First-principles data

Formula; Space group; Functional; Result; measured
CuSiO3; No. 51; r2SCAN+D4; formation energy from the elements -2.1 eV/atom; -
Ruddlesden–Popper Sr3V2O7; I4/mmm; r2SCAN+U+rVV10; "maximum on-site magnetic moment 0.75 μB; saturation magnetisation μ_0M_s 0.00 T; E(lowest non-FM order) − E(FM) -20 meV per magnetic atom"; -
LiTiN2; No. 122; DFT (r2SCAN); "theoretical density 2.72 g/cm^3; cohesion energy 4.72 eV/atom; DOS at the Fermi level 0.50 per eV per atom"; -
RbSrCl3; I4mm; r2SCAN+rVV10; calculated Eg 3.6 eV; -
Tl2HgO2; C2/m; rev-vdW-DF2; "theoretical density 9.32 g/cm^3; energy relative to competing phases -21 meV/atom"; -
Ho2AlSi2; Immm; DFT-PBE; volume per atom 20 Å3/atom; volume = 19.78 Å³/atom (diffraction)
Mn7O12; No. 204; r2SCAN+U; "maximum on-site magnetic moment 3.38 μB; saturation magnetisation μ_0M_s 1.53 T; Fermi-level spin polarization magnitude 100 %; E(lowest non-FM order) − E(FM) 17 meV per magnetic atom"; -
Ba2CaUO6; No. 148; hybrid DFT (HSE06); calculated Eg 4.1 eV; -
HfTa3Te6; No. 8; optB86b-vdW; "theoretical density 9.25 g/cm^3; DOS at the Fermi level 0.57 per eV per atom"; -
La2NiMnO6; P21/c; r2SCAN+U; "maximum on-site magnetic moment 2.73 μB; saturation magnetisation μ_0M_s 0.50 T; E(lowest non-FM order) − E(FM) 12.7 meV per magnetic atom"; "saturation moment per atom = 0.42 μB (polycrystal, magnetization at 5 K); La2NiMnO6 (double perovskite): ordered moment = 3 μB (ceramic, for Mn, neutron diffraction)"
Mg4TeSe3; I-42m; DFT (r2SCAN); ε∞ (r2SCAN) 4.47; -
GdCmO3; No. 164; hybrid DFT (HSE06); calculated Eg 4.7 eV; -